First-principles data

Calculations on TiO₂-II with HSE06 yield a calculated band gap of 4.19 eV. As measured, TiO2 (Pbcn) has a band gap of 3.18 eV (powder, nanostructure, valence-loss EELS and UV-VIS diffuse reflectance).
Calculations on SnSO₄ in Pnma, no. 62 with r2SCAN+rVV10 yield a mass density of 4.33 g/cc, a decomposition energy ΔEd (compound minus competing phases) of 47 meV/atom and a cohesion energy of 4.47 eV atom⁻¹. Experimentally, SnSO4 (Pnma) has a density of 4.15 g/cm³.
Calculations on Ti4N3 in I4/mmm with r2SCAN yield an average volume per atom of 10.8 Å³ per atom.
Calculations on IrCu₃ in Pnma, no. 62 with r2SCAN yield a modulus of rigidity of 70 GPa and a Young's modulus of 187 GPa.
Calculations on Pt₃Sn₂ in Ibam, no. 72 with r2SCAN yield a formation enthalpy of -0.42 eV atom⁻¹.
Calculations on the (0001) InSe surface in P3̄m1, no. 164 with r2SCAN+rVV10 yield a surface energy per unit area of 0.13 J m⁻².
Calculations on the (100) Ta₇Nb₂Te surface in P2₁/c, no. 14 (slab: large) with RPBE yield an energy of hydrogen adsorption with the revised Perdew–Burke–Ernzerhof (RPBE) functional of -0.41 eV, an energy of chlorine adsorption with the revised Perdew–Burke–Ernzerhof (RPBE) functional of -0.47 eV and a RPBE adsorption energy difference E_ads(H) − E_ads(Cl) of 0.06 eV.
With r2SCAN+rVV10, we obtain for Ge(SeO3)(TeO3) in P213 an average volume per atom of 13.5 Å³ per atom.
With r2SCAN, we obtain for Sr₄CaO₅ in C2/m, no. 12 a magnetic moment of 0.00 Bohr magnetons per atom.
With r2SCAN, we obtain for Hf₁₂Ga₄Sn₅B₁₂ in P321, no. 150 a magnetic moment of 0.00 Bohr magnetons per atom.
Calculations on LiMg₅Ti₁₂O₃₀ in Amm2, no. 38 with r2SCAN yield a formation enthalpy of -3.19 eV atom⁻¹.
With r2SCAN, we obtain for ScAlO3 perovskite in Pnma a magnetic moment of 0.00 Bohr magnetons per atom.